{"compound": "Bi2ThSe5", "space_group": "P-3m1", "method": "r2SCAN with spin-orbit coupling", "VBM spin splitting (r2SCAN) [meV]": 0.000, "Rashba parameter at the VBM (r2SCAN) [eV Å]": 0.00, "r²SCAN spin-splitting energy ΔE at the CBM [meV]": 0.000, "Rashba parameter at the conduction band minimum (r2SCAN) [eV Å]": 0.00, "valley splitting Δv of the valence band edge at the r²SCAN level [meV]": 0.000}
{"compound": "lithium tetrafluoroborate", "space_group": "#121", "method": "PBEsol, harmonic", "softest optical mode frequency at q = 0 in GGA-PBEsol (negative if unstable) [1/cm]": 132, "PBEsol maximum zone-center phonon frequency without the nonanalytic term [1/cm]": 1029, "minimum phonon wavenumber over wave vectors that double the unit cell (DFT-PBEsol, negative when imaginary) [1/cm]": 40, "upper edge of the PBEsol phonon spectrum [1/cm]": 1146}
{"compound": "La4Ni7Sn8", "space_group": "P-42m", "method": "DFT (r2SCAN)", "volume [Å³ per atom]": 21.2}
{"compound": "K3Zn(NO3)Cl4", "space_group": "#62", "method": "r2SCAN+rVV10", "volume [Å³ per atom]": 21.4, "measured": "volume 22.64 Å³/atom (293 K, diffraction)"}
{"compound": "KF2", "space_group": "#140", "method": "PBE0", "volume [Å³ per atom]": 17.1}
{"compound": "double perovskite Sr2CaUO6", "method": "DFT (r2SCAN)", "net magnetization [μ_B/atom]": 0.00}
{"compound": "HeAlF3", "space_group": "#221", "method": "DD-r2SCANH", "difference between the lowest direct and fundamental band gaps (E_dir − Eg) in DD-r2SCANH [eV]": 0.80}
{"compound": "K2MnPt3Se6", "space_group": "#166", "method": "r2SCAN+rVV10", "volume [Å³ per atom]": 24.5}
{"compound": "TbAgO2", "space_group": "#166", "method": "PBEsol, Reuss's bound at 300 K", "Reuss lower bound on the bulk modulus at room temperature from GGA-PBEsol [GPa]": 113.5}
{"compound": "YSCl", "space_group": "#59", "method": "hybrid DFT (HSE06)", "calculated electronic band gap [eV]": 3.90}
{"compound": "Na2SnN2", "space_group": "P-3m1", "method": "r2SCAN+rVV10", "net magnetization [μ_B/atom]": 0.00}
{"compound": "Si7C", "space_group": "#121", "method": "DFT (PBE)", "B0 [GPa]": 108}
{"compound": "Nb5B2P", "space_group": "P4/mbm", "method": "DFT (r2SCAN)", "net magnetization [μ_B/atom]": 0.00}
{"compound": "RbGdO2", "space_group": "#166", "method": "hybrid DFT (HSE06)", "calculated minimum direct band gap [eV]": 5.01, "density [g/cm³]": 6.42}
{"compound": "ZnTcF6", "space_group": "#148", "method": "DFT (r2SCAN)", "density [g/cm³]": 4.48, "energy relative to competing phases [meV atom⁻¹]": -72, "cohesion energy [eV atom⁻¹]": 4.15}
{"compound": "Rb2Hg3Se4", "space_group": "#72", "method": "DFT (r2SCAN)", "r2SCAN electronic dielectric constant": 5.65}
{"compound": "Tl3NiCl5", "space_group": "#63", "method": "r2SCAN+U", "density [g/cm³]": 5.86, "energy relative to competing phases [meV atom⁻¹]": 46}
{"compound": "Cr3WO8", "space_group": "#65", "method": "r2SCAN+U", "remark": "the magnetic order is undecided", "net magnetization [μ_B/atom]": 0.67}
{"compound": "K2CuO2", "space_group": "Immm", "method": "DFT (r2SCAN)", "ΔHf [eV atom⁻¹]": -1.10}
{"compound": "Ni3PtZn4", "space_group": "#139", "method": "DFT (r2SCAN)", "modulus of rigidity [GPa]": 67.3, "modulus of elasticity in tension [GPa]": 179}
{"compound": "Rb2LiAsO4", "space_group": "#36", "method": "DFT (r2SCAN)", "r2SCAN electronic dielectric constant": 2.56}
{"compound": "AuCu3-type YIn3", "method": "DFT (r2SCAN)", "volume [Å³ per atom]": 24.6, "measured": "volume 24.33 Å³/atom (diffraction)"}
{"compound": "TlBiCdSe3", "space_group": "R3m", "method": "r2SCAN+rVV10", "modulus of rigidity [GPa]": 14, "modulus of elasticity in tension [GPa]": 37}
{"compound": "RhIr2Si2", "space_group": "#164", "system": "spin-paired calculation", "method": "DFT (PBE)", "density [g/cm³]": 12.62, "cohesion energy [eV atom⁻¹]": 6.60, "density of states at the Fermi level [per eV per atom]": 0.22}
{"compound": "Gd2Au2In", "space_group": "P4/mbm", "method": "DFT (r2SCAN)", "maximum on-site magnetic moment [μ_B]": 7.11, "μ_0M_s [T]": 1.44, "absolute value of the spin polarization at EF [%]": 19}
{"compound": "α-lithium aluminum hexahydride", "method": "DD-RSH-CAM", "calculated bandgap difference (lowest direct − fundamental, DD-RSH-CAM) [eV]": 0.22}
{"compound": "HoPtSb", "space_group": "#216", "method": "DFT (r2SCAN)", "remark": "4f moments left out", "net magnetization [μ_B/atom]": 0.00}
{"compound": "manganese(III) chloride", "space_group": "#15", "method": "r2SCAN+U", "volume [Å³ per atom]": 22.3}
{"compound": "GdNiIr4", "space_group": "#47", "method": "DFT (r2SCAN)", "maximum on-site magnetic moment [μ_B]": 7.04, "μ_0M_s [T]": 0.80, "absolute value of the spin polarization at EF [%]": 1, "lowest energy among non-FM spin configurations, referenced to FM [meV per magnetic atom]": 2}
{"compound": "lithium perchlorate", "space_group": "#9", "method": "r2SCAN+rVV10", "net magnetization [μ_B/atom]": 0.00}
{"compound": "Eu2AlTaO6", "space_group": "I4/m", "method": "DFT (PBE)", "calculated minimum direct band gap [eV]": 0.21}
{"compound": "Rb2ZrBr4Cl2", "space_group": "#139", "method": "r2SCAN+rVV10", "ΔHf [eV atom⁻¹]": -2.02}